DFT results

| Formula | Space group | Case | Theory | Remark | Result | measured |
|---|---|---|---|---|---|---|
| Ti2Pt2Ni2InAl | P-4m2 | at 3 GPa | r²SCAN | - | average DOS within approximately ±0.2 eV of the Fermi level 0.749 states/eV per atom | - |
| rhombohedral CdCl₃ISr | R3m, rhombohedral | - | optB88-vdW | - | min. optical phonon freq. at Γ (imag. as negative) 25.08 cm^-1 | - |
| monoclinic AlAs₂Sb | Cm, monoclinic | - | GGA-PBEsol | without LO-TO splitting | top zone-centre optical mode 292 cm^-1 | - |
| orthorhombic N₂OSi₂ | Cmc2₁, orthorhombic | -1.5% (010) biaxial strain | B3PW91 | - | calculated Eg^dir 7.274 eV | - |
| rhombohedral AsCsF₆Rb₂ | R3, rhombohedral | - | GGA-PBEsol | - | min. optical phonon freq. at Γ (imag. as negative) 56.62 cm^-1; one-third of the trace of the high-frequency dielectric tensor 2.387; long-wavelength index of refraction (isotropic average) 1.545; optical birefringence (extraordinary minus ordinary) -0.025 | - |
| InS | R-3m | -3% biaxial strain in the (0001) plane | HSE06+D3(BJ) | - | calculated band gap 2.23 eV | unstrained InS (orthorhombic, Pnnm): band gap 2.11 eV (single crystal, 10 K, optical absorption) |
| ZnMn3Te4 | R3m | - | GGA-PBEsol | not the ground state | min. optical phonon freq. at Γ (imag. as negative) 25.19 cm^-1 | - |
| CuAgS2C2O6F6 | R3 | - | HSE06+D3(BJ) | - | calculated band gap 3.91 eV | - |